Calculated properties

rutile SnO2 in P42/mnm / BLYP / average volume per atom: 13 Å^3/atom; vs lab value: volume 11.92 Å³/atom (diffraction)
KHgSb in P63/mmc / r2SCAN / average volume per atom: 35 Å^3/atom
RbKSn2O3 in R-3m, under biaxial strain of +1% in the (0001) plane / PBEsol / average volume per atom: 22 Å^3/atom
4H-tin(IV) sulfide in P63mc, under biaxial strain of +1.6% in the (0001) plane / PBE+D3 / average volume per atom: 24 Å^3/atom
ordered Cd0.5Zn0.5S0.5Se0.5 in Pmm2, under biaxial strain of +2% in the (010) plane / PBEsol / average volume per atom: 24 Å^3/atom
CuPt-ordered InGaSb2 in R3m / RPBE / average volume per atom: 34 Å^3/atom
Ga7N2P3As2 in Imm2 / PW91 / average volume per atom: 19 Å^3/atom
orthorhombic silicon diselenide / rev-vdW-DF2 / average volume per atom: 28 Å^3/atom; vs lab value: volume 28.25 Å³/atom (diffraction)